Calculated properties

Q: What does PBEsol give for the zirconium nickel silicide Zr3Ni4Si4 (Immm, #71)?
A: The volume is 14.0 Å³ per atom.

Task: estimate the PET-OMAD-S (machine-learned potential) result for ScHf2Al3 (Imma).
Answer: volume 18.5 Å³ per atom

Q: What does PET-OMAD-S (machine-learned potential) give for SrYAuSe3 (P21/m)?
A: The volume is 25.1 Å³ per atom.

Task: estimate the PBEsol result for spinel cadmium aluminum oxide (Fd-3m, #227).
Answer: volume 10.5 Å³ per atom

Q: What does PET-OMat-S (machine-learned potential) give for Ba2In intermetallic (Pnma, #62)?
A: The volume is 45.2 Å³ per atom.

Task: estimate the PBEsol result for Zr6FeCo5 (Cmmm).
Answer: volume 15.5 Å³ per atom

Task: estimate the PET-OMat-S (machine-learned potential) result for Ag5Au2 intermetallic (C2/m, #12).
Answer: volume 17.9 Å³ per atom

Q: What does PBEsol give for the magnesium hafnium nitride MgHf3N (Cmcm, #63)?
A: The volume is 17.4 Å³ per atom.

Q: What does r2SCAN give for the tantalum telluride Ta2Te3 (P21/m, #11)?
A: The volume is 27.7 Å³ per atom.
Measurements on Ta2Te3 (C2/m) find a volume of 25.83 Å³/atom (diffraction).

Task: estimate the HSE06 result for the sodium lutetium oxide NaLuO2 (R-3m, #166).
Answer: volume 13.2 Å³ per atom

Task: estimate the HSE06 result for Pb4CdSe2Te3 (Cm).
Answer: volume 31.1 Å³ per atom

Task: estimate the MACE-MPA-0 (machine-learned potential) result for the sodium lithium rhodium hydride Na2LiRhH6 (Fm-3m, #225).
Answer: volume 9.7 Å³ per atom

Task: estimate the r2SCAN result for the ytterbium cobalt nickel silicide Yb2CoNi3Si4 (C222, #21) (remark: doubtful).
Answer: volume 14.8 Å³ per atom

Q: What does r2SCAN give for PbHg3Se4 (Pmn21)?
A: The volume is 32.0 Å³ per atom.

Q: What does r2SCAN give for Ru4Ir intermetallic (R-3m, #166)?
A: The volume is 13.7 Å³ per atom.

Q: What does PET-MAD-S 1.6 (machine-learned potential) give for Ga2Al intermetallic (P4/mmm, #123)?
A: The volume is 17.9 Å³ per atom.

Task: estimate the PBEsol result for the sodium lithium lanthanum phosphide NaLi2LaP2 (P-3m1, #164).
Answer: volume 18.8 Å³ per atom

Q: What does PBEsol give for NiRu4 (I4/mmm)?
A: The volume is 12.9 Å³ per atom.

Task: estimate the PET-OMat-S (machine-learned potential) result for ordered Ga0.6Al0.4P0.8As0.2 (Cm, #8).
Answer: volume 21.4 Å³ per atom

Task: estimate the SevenNet-l3i5 (machine-learned potential) result for Nb2MoAl12 intermetallic (Cm, #8).
Answer: volume 16.6 Å³ per atom

Task: estimate the LDA result for ordered AgAlS0.5Se1.5 (C2, #5).
Answer: volume 22.4 Å³ per atom

Q: What does PET-OMat-S (machine-learned potential) give for Ti2TaFe intermetallic (P4/mmm, #123)?
A: The volume is 15.3 Å³ per atom.

Q: What does PBEsol give for Ba6PdAg5 intermetallic (Cmmm, #65)?
A: The volume is 31.0 Å³ per atom.

Task: estimate the PBEsol result for Mg4La3 intermetallic (I4/mmm, #139).
Answer: volume 28.0 Å³ per atom

Q: What does r2SCAN give for Sc2RuZn2 intermetallic (I4/mmm, #139)?
A: The volume is 16.9 Å³ per atom.

Task: estimate the PBEsol result for BiSrO2Br (P21/m, #11).
Answer: volume 22.6 Å³ per atom
Experimentally, BiSrO2Br (Cmcm) has a volume of 20.88 Å³/atom (diffraction).

Task: estimate the r2SCAN+D3(BJ) result for the vanadium boride VB3 (R-3m, #166).
Answer: volume 7.7 Å³ per atom

Q: What does MACE-MPA-0 (machine-learned potential) give for ordered LaZnAl0.5In0.5 (Cm, #8)?
A: The volume is 24.6 Å³ per atom.

Q: What does rVV10 give for HfVSnS6 (Cm)?
A: The volume is 21.6 Å³ per atom.

Task: estimate the TM result for Ca4H7F (P-43m, #215).
Answer: volume 13.1 Å³ per atom

Task: estimate the PBEsol+D3(BJ) result for Cu2CaSiSe4 (I222, #23).
Answer: volume 19.9 Å³ per atom

Task: estimate the PBEsol result for In2Al3As3Sb2 (I-4m2).
Answer: volume 27.4 Å³ per atom